{"compound": "Ta4NbC5", "space_group": "I4/m, #87", "method": "r²SCAN", "V/N [A^3/atom]": 11.1}
{"compound": "Li2MnCl4", "space_group": "I-4, #82", "system": "up-up-down magnetic order", "method": "BEEF-vdW", "largest atomic spin magnetic moment [μB]": 4.432, "E − E(FM start) [meV per Mn atom]": -0.766}
{"compound": "Y2Ni3ZnGe4", "space_group": "P-4m2, #115", "system": "at 16 GPa", "method": "r2SCAN+rVV10", "N(E) within ~0.2 eV of E_F [states/eV per atom]": 0.296}
{"compound": "Pd2AgCu3", "space_group": "Fddd, #70", "method": "r2SCAN+D3(BJ)", "V/N [A^3/atom]": 13.4}
{"compound": "ZrW2Se8", "space_group": "P-3m1, #164", "method": "PET-OMat-S+D3(BJ) (machine-learned potential)", "V/N [A^3/atom]": 28.1}
{"compound": "Mg4Pt2PdZn", "space_group": "R-3m, #166", "method": "r2SCAN+rVV10+SOC", "N(E) within ~0.2 eV of E_F [states/eV per atom]": 0.322}
{"compound": "MgZrO3 (magnesium zirconate)", "space_group": "P4mm, #99", "method": "GGA-PBEsol", "CBM effective mass [m₀]": 0.43}
{"compound": "Al4PNSb2", "space_group": "I-42m, #121", "method": "SCAN", "N(E) within ~0.4 eV of E_F [states/eV per atom]": 0.107}
{"compound": "Cs2HfF4I2", "space_group": "I4/mmm, #139", "method": "PET-MAD-S 1.6 (machine-learned potential)", "V/N [A^3/atom]": 33.7}
{"compound": "Co4InNi", "space_group": "P-6m2", "method": "HSEsol", "remark": "doubtful", "V/N [A^3/atom]": 13.3}
{"compound": "TaCoPd6", "space_group": "P-6m2, #187", "method": "HSEsol", "calculated energy gap [eV]": 0.00}
{"compound": "PbCa3S4", "space_group": "Cmmm, #65", "method": "PET-OMat-S (machine-learned potential)", "E_f [eV/atom]": -1.74}
{"compound": "Y4Fe2TiO10", "space_group": "I4/mmm, #139", "method": "PBE+U", "calculated gap between occupied and unoccupied bands at the sampled k-points (may overestimate the band gap, reported as 0 below 0.1 eV) [eV]": 0.00}
{"compound": "CuNbO3", "space_group": "P2_1/c, #14", "system": "(001) plane strained biaxially by +1%", "method": "HSE", "calculated energy gap [eV]": 1.92, "observed": "unstrained CuNbO3 (C2/m): band gap 1.89 eV (powder, diffuse reflectance)"}
{"compound": "Rb2TeCl4Br2", "space_group": "I4/mmm, #139", "method": "PET-MAD-S 1.6 (machine-learned potential)", "E_f [eV/atom]": -1.44}
{"compound": "Ag2HgSnSe4", "space_group": "Pmn2_1, #31", "method": "SCAN", "calculated energy gap [eV]": 0.00}
{"compound": "K4Au4SnGe", "space_group": "C2", "system": "on the lattice of K4Au4SnPb", "method": "GGA-PBEsol", "N(E) within ~0.2 eV of E_F [states/eV per atom]": 0.275}
{"compound": "Cu2Au2Sn", "space_group": "P3m1, #156", "method": "r²SCAN", "remark": "doubtful", "N(E) within ~0.2 eV of E_F [states/eV per atom]": 0.353}
{"compound": "BaRhSi", "space_group": "P213", "system": "-3% biaxial strain in the (110) plane", "method": "LDA", "calculated energy gap [eV]": 0.00}
{"compound": "PbBi2Te2Se2", "space_group": "P2/m, #10", "system": "-1.5% [100] uniaxial strain", "method": "HSE", "calculated min. direct gap [eV]": 0.814}
{"compound": "HfZr3Co4Pt4In4", "space_group": "P-43m", "method": "GGA-PBEsol", "N(E) within ~0.4 eV of E_F [states/eV per atom]": 0.694, "spin polarisation of the electronic states near the Fermi level [%]": -19.36, "elastic stiffness constant C11 [GPa]": 162.6, "elastic stiffness constant C12 [GPa]": 171.8, "elastic stiffness constant C44 [GPa]": 85.92, "largest atomic spin magnetic moment [μB]": 1.148}
{"compound": "Cu2GaAlSe4", "space_group": "Aem2", "system": "+1.2% biaxial strain in the (001) plane", "method": "HSE", "calculated energy gap [eV]": 0.83, "observed": "unstrained CuAl0.5Ga0.5Se2 (alloy): band gap 2.21 eV (single crystal, 10 K, from A exciton series, wavelength-modulated reflectivity)"}
{"compound": "AuNiSn", "space_group": "P-62m, #189", "system": "(11-20) plane strained biaxially by +1.6%", "method": "PET-OMAD-S (machine-learned potential)", "V/N [A^3/atom]": 16.6}
{"compound": "Ta2W3N5", "space_group": "Amm2, #38", "system": "(001) plane strained biaxially by +2%", "method": "r²SCAN", "longest N–neighbour distance in the first coordination sphere [angstrom]": 2.251, "strain along the (001) plane normal [%]": -1.292}